| compound | space group | system | theory | remark | result | lab value |
|---|---|---|---|---|---|---|
| BiSbSeTe2 | P2/m | sheet, 1 layer | HSE06 | - | calculated smallest direct gap 1.414 eV | - |
| ordered Ga0.5Al0.5N | P3m1, No. 156 | (11-20)-oriented surface, 7.9 Å slab | PBE | - | electron affinity 3.66 eV | - |
| Ga3As2Sb | P3m1 | (11-20) surface, 8.4 Å film | LAK | - | ionization potential 5.03 eV | - |
| rutile-type O2Si | - | (110)-oriented surface, 5.9 Å slab | PBEsol | - | electron affinity 3.98 eV | O2Si (amorphous): electron affinity 0.9 eV (298 K) |
| ordered GaTe0.5S0.5 | - | nanosheet | PBE | - | mean distance to the nearest neighbour 2.460 Å; height between the outermost atoms 5.201 Å; lattice constant a 3.905 Å; lattice constant b 22.86 Å; mean distance from S to its 3 nearest neighbours 2.410 Å | - |
| Be2YN2Br | P-6m2 | (11-20) surface, 9.4 Å film | r2SCAN | doubtful: it includes the strain energy of another functional's geometry | surface energy -1.00 J/m² | - |
| ordered Sn0.5Ge0.5O2 | P-42_1m, No. 113 | (100)-oriented surface, 7.0 Å slab | PBE | - | ionization potential 8.02 eV | - |
| W2S3Se | Cm | - | HSE06@PBE | - | calculated band gap 1.33 eV | - |
| Al2CO | P-6m2 | (11-20) surface, 5.2 Å film | HSEsol | - | calculated smallest direct gap 3.434 eV | - |
| Co3Ni3Pt2 | Pmmm, No. 47 | Pd_Ni center (site 2 of 3), 8.33% Pd doping | PBEsol | - | lattice constant a 3.587 Å; lattice constant b 3.659 Å; lattice constant c 7.233 Å; mean distance from the doped site to its 12 nearest neighbours 2.614 Å; change in volume per atom 1.229 % | - |
| AsGaIn2N2 | P3m1, No. 156 | (11-20)-oriented surface, 7.2 Å slab | PBE+D3(BJ) | doubtful: it includes the strain energy of another functional's geometry | surface energy 0.68 J/m² | - |
| half-Heusler FeSbV | - | (110)-oriented surface, 10.1 Å slab | LDA | doubtful | work function 4.54 eV | - |
| InAlN2 | P3m1 | (11-20) surface, 6.6 Å film | LDA | - | surface energy 1.69 J/m² | - |
| Mo5Ta | P4/mmm, No. 123 | - | PW91 | - | density of states within about 0.4 eV of the Fermi level 0.577 states/eV per atom | - |
| CaFeOS | P6_3mc, No. 186 | - | PBEsol | not the ground state | lattice constant a 3.725 Å; lattice constant c 10.89 Å | a = 3.752, c = 11.349 Å (293 K, X-ray diffraction) |
| IrPd | P4/mmm, No. 123 | - | PBE | - | density 16.74 g/cm³; mean distance to the nearest neighbour 2.751 Å; mean distance from Pd to its 12 nearest neighbours 2.757 Å; mean distance from Ir to its 12 nearest neighbours 2.757 Å | - |
| η2-AlCu | - | - | PBE | - | lattice constant a 12.10 Å; lattice constant b 4.103 Å; lattice constant c 6.921 Å | - |
| cuprite (Cu2O) | - | (111)-oriented surface, 7.5 Å slab | PBE | - | mean distance to the nearest neighbour 1.869 Å; distance between the film's outermost nuclei 6.301 Å; shortest distance between two atoms 1.850 Å | - |
| 211 MAX phase AlCV2 | - | Al_V^{0} center, vs. pure elements, 32 atoms/cell | revTPSS | doubtful: it includes the strain energy of another functional's geometry | defect formation energy 1.50 eV | - |
| Hf5Zr | P-6m2, No. 187 | - | PBEsol | without LO-TO splitting | top optical phonon 135 cm⁻¹ | - |
| CdPbTe2 | R-3m, No. 166 | - | PET-OMat-S (machine-learned potential) | - | shear modulus (Hill average) 14.93 GPa; Young's modulus (Hill average) 39.90 GPa; elastic constant C11 58.90 GPa; elastic constant C12 30.92 GPa; elastic constant C13 31.54 GPa; elastic constant C33 60.11 GPa | - |
| Al2CoCu | Cmmm, No. 65 | (010)-oriented surface, 14.0 Å slab | LDA | - | surface energy 2.24 J/m² | - |
| HfZrO4 | I41/a | - | PBEsol | doubtful | mean distance to the nearest neighbour 2.064 Å; mean distance from Hf to its 4 nearest neighbours 2.084 Å; mean distance from Zr to its 4 nearest neighbours 2.060 Å | - |
| MgZnSiS4 | Imma | - | PBEsol | doubtful | static permittivity 14.3 | - |
| MoSSe | Pnma | neutral Mo vacancy, 24-atom cell | r²SCAN+D3(BJ) | - | mean outward shift of the defect site's first shell of neighbours 0.038 Å; largest shift of a host atom 0.535 Å | - |
| In2B2As3P | Fmm2 | - | PBE | - | mean distance from P to its 2 nearest neighbours 2.062 Å | - |
| GeO8Si2Ti | Immm, No. 71 | v_Si^{0} center, vs. pure elements, 36 atoms/cell | r2SCAN | - | defect formation energy 14.57 eV | - |
| LiLa4AuO8 | Cmmm | neutral H interstitial, 28-atom cell, from the pure elements | MACE-MPA-0 (machine-learned potential) | - | defect formation energy -0.05 eV | - |
| BrClNa6O2 | Fm-3m, No. 225 | v_Na^{0} center, 40-atom simulation cell | PBE | - | net spin moment of the cell 0.995 μB; largest spin moment on one atom 0.377 μB | - |
| CN2Ta3 | Amm2, No. 38 | (010)-oriented surface, 9.1 Å slab | PBEsol | - | density of states within about 0.2 eV of the Fermi level 0.487 states/eV per atom | - |
| AlTi | C2/m, No. 12 | vanadium substitutional on Ti, 1 in every 18 substituted | r²SCAN+rVV10 | - | density of states within about 0.4 eV of the Fermi level 0.624 states/eV per atom | - |
| HfO2 | Pca2_1, No. 29 | (100)-oriented surface, 7.9 Å slab | LDA | - | ionization potential 7.28 eV | - |